InPo (Pm-3m) was studied in r²SCAN+rVV10, where its cell volume per atom equals 30.4 Å^3/atom.
CsAuCl3 (P4/mbm) was studied in r²SCAN+rVV10, where its net magnetization equals 0.00 μB per atom.
Cl₂IK (P6₃/mmc) (gap: HSE06, wavelength: 589, thickness: 500) was studied in PBE with independent particles and HSE06's gap, where absorption reaches 1 per μm, where its optical absorption edge taken at α = 1 μm⁻¹ equals 4.15 eV.
Within r2SCAN, Pt₃Y₅ (P4/ncc) is found to have a Fermi velocity (RMS average) of 2.43 10⁵ m/s.
Within r²SCAN+rVV10, Br₃Cl₃Cs₂Ge₂ (P1) is found to have a density ρ of 3.72 g cm⁻³ and a cohesive energy per atom of 3.19 eV atom⁻¹.
Experiment gives BaN2 (C2/c) a volume of 18.39 Å³/atom (295 K, diffraction). Within r²SCAN+rVV10, BaN₂ (C2/c) is found to have a cell volume per atom of 18.2 Å^3/atom.
HgTi2Si2N5 (P-3m1) was studied in r²SCAN+rVV10, for the best-conducting or the mean polarisation, where its ħω_p of the lowest plasmon (most conductive polarisation or polarisation average) equals 12.33 eV.
Within linear response in PBEsol, TiAs2S2 (R-3m) is found to have an electron-phonon coupling constant λ of 0.27.
Within r²SCAN+D4, Cl₃S₄ScTi₂ (P-3) is found to have a cell volume per atom of 24.0 Å^3/atom.
Within r²SCAN+rVV10, C₄Nb₃Sc (P4/mmm) is found to have a ΔE_f of -0.73 eV atom⁻¹.
BaCu₉P₂ (I4/mmm) (wavelength: 800, thickness: 10) was studied in r2SCAN, where its smallest principal plasma frequency ħω_p equals 2.55 eV, its second-highest principal plasma energy divided by the highest equals 1, its 800 nm reflectivity equals 83 %, its −ε′/ε″ (800 nm) equals 2.47, its CIE L* equals 74 and its CIE a* equals 5.
Within the Wannier-Mott model (on r²SCAN's masses and permittivity), BrMg₄S₂Sb (I-42m) is found to have an exciton radius in the hydrogenic Wannier-Mott model of 12.1 Å and a Wannier–Mott exciton Rydberg energy Ry* of 0.128 eV.
Within r2SCAN, GaRuY₄ (P2₁/m) is found to have a net magnetization of 0.00 μB per atom.
In the lab, AlPd (Pm-3m) shows a density of 7.812 g/cm³ (cubic, phase stable above 1128 K, X-ray). B2 AlPd was studied in r²SCAN+rVV10, where its density ρ equals 7.86 g cm⁻³, its energy relative to competing phases equals 34 meV atom⁻¹, its cohesive energy per atom equals 4.98 eV atom⁻¹ and its DOS at the Fermi level equals 0.30 per eV per atom.
B₂Ge₃O₆ (R-3c) was studied in r2SCAN, where its optical dielectric constant calculated with r2SCAN equals 4.01.
Within a learned potential, harmonic, on a structure that the potential relaxed and DFT didn't, CsF₇PtRb₂ (P4/mbm) (element: Rb) is found to have a frequency of the softest zone-centre optic mode with a machine-learning interatomic potential (negative when imaginary) of 44 cm-1, a MLIP highest zone-center phonon frequency without the non-analytical correction of 621 cm-1, a lowest cell-doubling zone-boundary phonon frequency (MLIP, imaginary modes shown as negative) of -15 cm-1, a MLIP minimum phonon frequency ω_min (negative if imaginary, otherwise 0) of -15 cm-1 and a highest phonon frequency from a machine-learned interatomic potential of 629 cm-1.